First-principles data

When rhombohedral ordered Sn0.5GeSi1.5N4 in R-3m is calculated with ωB97X, the theoretical bandgap energy is 8.3 eV.
In experiments on SnO (P4/nmm) at ambient pressure, the band gap is 0.7 eV. When orthorhombic stannous oxide in Pca21 (at a pressure of 2 GPa) is calculated with HISS, the theoretical bandgap energy is 2.4 eV.
We ran sX-LDA on tetragonal Rb2AgNbO4 in I-4 and found that its theoretical bandgap energy is 3.7 eV.
As measured, NaNbO3 (Pbcm) has an optical gap of 3.5 eV (at an unstated temperature, by electron energy-loss spectroscopy, on a polycrystal). We ran HSE06 hybrid DFT on N-phase sodium niobium oxide and found that its theoretical bandgap energy is 4.3 eV.